Crystal  Symmetry  Case  observed  Method  Remark  Result
Hg3AsS4Br  P63mc  -  -  revTPSS  -  average volume per atom 25.9 Å3/atom
cubic double perovskite TaYbBa$_{2}$O$_{6}$  -  -  -  r2SCAN+rVV10, corrected for spin-orbit coupling  -  ΔH$_{f}$ -3.47 eV per atom
tetragonal EuLi$_{2}$GeS$_{4}$  I-42m  -  -  HSEsol  -  computed lowest direct bandgap 2.06 eV
cubic PbMg$_{2}$  Fm-3m  -  Debye temperature 274 K  optB88-vdW  -  longitudinal sound speed c$_{l}$ 3.64 km s⁻¹; shear-wave speed 2.18 km s⁻¹; θ$_{Debye}$ 238 K
orthorhombic InI  Cmcm  geometry optimized at the r²SCAN+rVV10 level  -  DD-r2SCANH with spin-orbit coupling  -  computed lowest direct bandgap 1.78 eV
orthorhombic ZnCu$_{2}$SiS$_{4}$  -  -  a = 7.437, b = 6.4, c = 6.139 Å (single crystal, 296 K, single-crystal X-ray diffraction, on the paper's own axes)  r2SCAN+D3  -  a 7.267 Å; b lattice parameter 6.371 Å; cell length c 6.086 Å
1T-ZrSe2  P-3m1  -  smallest direct gap 1.61 eV  r2SCAN0  -  computed lowest direct bandgap 2.76 eV
rutile RuO$_{2}$  -  -  -  vdW-DF-cx  -  magnetic moment per atom 0.00 μB/atom
CaO  -  -  electronic permittivity 3.27  GGA-PBE  -  ion-clamped dielectric constant 3.79
1T-SnSe$_{2}$  -  -  formation enthalpy -124.7 kJ/mol (298 K)  AM05  it relaxed far from the starting structure  ΔH$_{f}$ -0.37 eV per atom
scacchite (MnCl$_{2}$)  -  -  -  r²SCAN  -  spin magnetic moment of Mn 4.45 Bohr magnetons
monoclinic Ti$_{5}$BaO$_{11}$  P2$_{1}$/c  -  static permittivity 41 (ceramic, at 10 GHz, hot pressed)  revPBE+D3  -  static dielectric constant κ 55.9